Simulation summary

formula & space group & case & method & remark & result & measured \\
\hline
SrPbZr$_{2}$O$_{6}$ & P4/mmm, no. 123 & in the SrCaZr$_{2}$O$_{6}$ lattice & DFT (r2SCAN) & - & avg. NN distance r$_{NN}$ 2.233 angstrom; average of the 12 shortest interatomic distances from the Pb site 2.945 angstrom & - \\
HgZnTe$_{2}$ & P$\bar{4}$m2, no. 115 & - & DFT-PBEsol & - & E$_{f}$ -0.27 eV/atom & - \\
Ti$_{6}$CN$_{5}$ & C2/m, no. 12 & biaxially strained by +2.25% in the (100) plane, cell otherwise fixed & DFT-PBEsol & - & DOS within ~0.4 eV of E$_{F}$ 0.382 states/eV per atom & - \\
NbWO5 & I4mm & at 6 GPa & DFT-PBE & - & V/N 17.8 Å^3/atom & - \\
TiAsCl & P3m1, no. 156 & (0001) plane strained biaxially by +0.5% & PBEsol0 & - & calculated lowest direct bandgap 2.315 eV & - \\
PbBi$_{2}$TiO$_{6}$ & R3, no. 146 & (0001) plane strained biaxially by +1% & DFT (r2SCAN) & doubtful & electron band mass 0.84 mₑ & - \\
TmFe2In & Fm-3m & - & DFT-PBEsol & - & E$_{f}$ 0.14 eV/atom & - \\
Mg$_{2}$GeTiO$_{6}$ & P4/mmm, no. 123 & - & DFT-PBEsol & doubtful & directionally averaged hole effective mass (harmonic mean) 1.436 mₑ & - \\
WO$_{3}$ & Cmcm, no. 63 & -3% strain along [100], no Poisson relaxation & HSE06@PBE & - & calculated lowest direct bandgap 3.020 eV & unstrained WO3 (P21/c): smallest direct gap 3.5 eV (direct optical gap, photoelectrochemical) \\
MoS$_{2}$ & - & two-dimensional (2D) nanosheet & PET-OMAD-S (machine-learned potential) & - & lowest zone-center optical phonon frequency (negative if imaginary) 266.1 1/cm & - \\
Nb$_{2}$O$_{5}$ & I4/mmm, no. 139 & - & DFT (r2SCAN) & - & E$_{f}$ -2.72 eV/atom & Nb2O5 (phase not stated): formation enthalpy -462.96 kcal/mol (298 K) \\
CsTe$_{2}$Se$_{6}$ & R$\bar{3}$m, no. 166 & - & DFT-PBEsol & - & V/N 34.3 Å^3/atom & - \\
TaVO$_{5}$ & Pmn2$_{1}$, no. 31 & - & SCAN & doubtful & electron band mass 2.19 mₑ & - \\
B4N3P & Cm & +0.75% biaxial strain in the (001) plane & DFT-PBEsol & without LO-TO splitting & top zone-centre optical mode 1072 1/cm & - \\
IrAg$_{2}$CuAl$_{2}$ & P$\bar{4}$m2, no. 115 & - & DFT-PBEsol & doubtful & DOS within ~0.2 eV of E$_{F}$ 0.347 states/eV per atom & - \\
MgSnS2 & - & sheet, +4% uniaxial strain along a shortest lattice vector, other dimensions held & DFT-PBE & doubtful & directionally averaged hole effective mass (harmonic mean) 1.250 mₑ & - \\
TiPt2Se3S3 & - & sheet & DFT (LDA) & - & calculated energy band gap 0.00 eV & - \\
PdNi & Imma, no. 74 & - & EAM (force field) & - & V/N 13.2 Å^3/atom & - \\
SrCaTi2O6 & Cmcm & -0.75% biaxial strain in the (010) plane & DFT-PBEsol & - & V/N 11.4 Å^3/atom & - \\
W$_{2}$Mo$_{2}$BP & P2$_{1}$, no. 4 & - & PET-MAD-S 1.6 (machine-learned potential) & - & E$_{f}$ -0.11 eV/atom & - \\
ordered CdS0.25Se0.25Te0.5 & - & nanosheet & rev-vdW-DF2 & - & DOS within ~0.2 eV of E$_{F}$ 0.198 states/eV per atom & - \\
ThRu2Ge2 & I4/mmm & -0.8% uniaxial strain along [110] & DFT-PBEsol & - & DOS within ~0.2 eV of E$_{F}$ 0.500 states/eV per atom; E$_{strained}$ − E$_{unstrained}$ 0.951 meV per atom; uniaxial stress (tension positive) -2.066 GPa & - \\
Ba$_{2}$ZrTiO$_{6}$ & Pmm2, no. 25 & (001) plane strained biaxially by -2% & DFT (r2SCAN) & - & calculated energy band gap 2.92 eV & unstrained Ba2ZrTiO6 (alloy, Pm-3m): band gap 3.3 eV (diffuse reflectance) \\
Sc2GaAlO6 & R3 & - & DFT-PBEsol & - & V/N 10.2 Å^3/atom & - \\
SnPbHf2O6 & Amm2 & -1% biaxial strain in the (010) plane & DFT (r2SCAN) & - & V/N 14.0 Å^3/atom & - \\
MnNi$_{6}$Al & P4/mmm, no. 123 & - & DFT-PBE & - & mass density 7.958 g/cm^3; avg. NN distance r$_{NN}$ 2.517 angstrom; unit cell dimension a 5.041 angstrom; c-axis lattice parameter 3.565 angstrom; average of the 12 shortest interatomic distances from the Mn site 2.519 angstrom & - \\
InBNP & P3m1, no. 156 & (0001) plane strained biaxially by -2.4% & DFT-PBEsol & - & V/N 13.2 Å^3/atom & - \\
HfTiB$_{4}$ & P6/mmm, no. 191 & - & MACE-MPA-0 (machine-learned potential) & - & lowest zone-center optical phonon frequency (negative if imaginary) 201.9 1/cm & - \\
γ-MoC & - & - & DFT-PBE & - & DOS within ~0.2 eV of E$_{F}$ 0.207 states/eV per atom; mean carrier speed at the Fermi energy 5.772 10⁵ m/s & - \\
LaScNb$_{2}$O$_{8}$ & I$\bar{4}$, no. 82 & +3% [001] uniaxial strain & DFT-PBEsol & doubtful & directionally averaged hole effective mass (harmonic mean) 1.682 mₑ & - \\
Sb$_{2}$SSeI$_{2}$ & P2$_{1}$/m, no. 11 & -0.8% [001] uniaxial strain & PBE+D3(BJ) & - & E$_{strained}$ − E$_{unstrained}$ 0.161 meV per atom; uniaxial stress (tension positive) -0.199 GPa & - \\
K$_{2}$AgF$_{4}$ & I4/mmm, no. 139 & (110) plane strained biaxially by -1.5% & DFT (r2SCAN) & - & strain perpendicular to the (110) plane 2.194 % & - \\